Simulation summary

Crystal, Space group, System, measured, Method, Remark, Result
rhombohedral SnCaF6, "R-3, #148", "Sb_Sn center, 1 of 4 replaced", -, SevenNet-l3i5 (machine-learned potential), -, energy of substitution 1.55 eV
epsilon-Ag3Sn, Pmmn, "(100) surface, 4.8 Å film", -, MACE-MPA-0 (machine-learned potential), -, surface formation energy 0.55 J m-2
hexagonal GST-147, -, "neutral V_Te center (site 3 of 4), 36-atom supercell, elemental reference states", -, MACE-MPA-0 (machine-learned potential), -, E_form 1.08 eV
rhombohedral ZnCoO3, "R-3, #148", "neutral V_Co center, 40-atom supercell, elemental reference states", -, SCAN, doubtful: it includes the strain energy of another functional's geometry, E_form 6.96 eV
BiSb3STe3Se2, Cm, -, -, PBE+D3(BJ), -, volumetric mass density 6.515 g/cm³; average nearest-neighbor distance 2.746 Å; lattice parameter a 14.64 Å; cell length b 4.089 Å; lattice constant c 9.783 Å; conventional unit cell angle β 92.86 °
monoclinic Al2GaScSiO8, "Cm, #8", -, -, DFT (PBE), -, volumetric mass density 3.881 g/cm³; average nearest-neighbor distance 1.835 Å; lattice parameter a 12.29 Å; cell length b 2.961 Å; lattice constant c 9.464 Å; conventional unit cell angle β 126.2 °
β-Zr2N2S, -, -, "a = 3.611, c = 12.818 Å (diffraction)", r2SCAN meta-GGA, -, lattice parameter a 3.617 Å; lattice constant c 12.87 Å
BiSbI6, -, 2D slab, -, HSE06 hybrid DFT, -, computed energy band gap 2.92 eV
wurtzite GaP, P63mc, "(11-20) surface, 9.7 Å film", "GaP (zinc-blende, F-43m): surface energy 1.9 J/m² ((110) face)", revPBE, -, surface formation energy 0.55 J m-2
orthorhombic SnO2 (stannic oxide), "Cmmm, #65", "Bi_Sn center (site 2 of 2), biaxial ε_∥ = +1% on (110), doping level 1/8", -, SCAN, doubtful: it includes the strain energy of another functional's geometry, energy of substitution 3.36 eV
trigonal Ga2AlIn3P3As3, "P31m, #157", "(10-10) facet, slab thickness = 12.3 Å", -, PBE+D3(BJ), -, electron affinity 3.79 eV
orthorhombic PbSn2Co3Th3, "Amm2, #38", -, -, r2SCAN meta-GGA, -, computed energy band gap 0.00 eV
orthorhombic Ti2ZrN3, "Immm, #71", "(001) facet, slab thickness = 18.4 Å", -, r2SCAN meta-GGA, -, average nearest-neighbor distance 2.118 Å; film thickness (nucleus to nucleus) 16.94 Å; separation of the closest pair of atoms 2.019 Å
WMoS3Se, P3m1, "neutral Mo vacancy, 24-atom cell", -, PBE+D3(BJ), -, mean outward NN displacement Δr around the defect -0.054 Å; largest atomic shift in the host crystal 0.099 Å
chalcopyrite magnesium silicon nitride, -, "(110) facet, slab thickness = 8.2 Å", -, DFT (PBE), -, surface formation energy 2.02 J m-2
orthorhombic Al7Cu, "Pmmm, #47", "neutral B_i center, in the aluminum-rich limit, using a cell of 32 atoms", -, PBE+D4, doubtful: it includes the strain energy of another functional's geometry, E_form 1.17 eV
LiTlGe, P63mc, "Sn substituting for Tl, 25% Sn", -, WC, -, density of states within about 0.4 eV of the Fermi energy 0.291 states/eV per atom
Ta2O5, Cmmm, "(010) surface, 19.5 Å film", -, DFT (PBE), doubtful: it includes the strain energy of another functional's geometry, surface formation energy 0.64 J m-2
corundum-type In2O3, R-3c, "neutral In vacancy, 30-atom cell, O-rich", -, PBEsol+D3, doubtful: it includes the strain energy of another functional's geometry, E_form 4.84 eV
orthorhombic ordered Al2Zr0.5Ti0.5O5, "Amm2, #38", -, -, DFT (PBEsol), -, m_e* 3.83 m0
monoclinic ordered Ge0.5Si2.5N4, "Pm, #6", "neutral V_Si center (site 1 of 5), periodic cell with 28 atoms", -, DFT (PBEsol), -, mean outward NN displacement Δr around the defect 0.116 Å; largest atomic shift in the host crystal 0.177 Å
orthorhombic ordered W0.2Mo0.8, "Fmmm, #69", "(010) facet, slab thickness = 6.6 Å", -, DFT-LDA, -, density of states within about 0.2 eV of the Fermi energy 0.898 states/eV per atom
B20 rhodium silicide, -, "(001) facet, slab thickness = 7.1 Å", -, HSE06 hybrid DFT, -, computed energy band gap 0.00 eV
Co2FeAl, P4/mmm, -, -, DFT (PBE), -, lattice parameter a 2.862 Å; lattice constant c 5.680 Å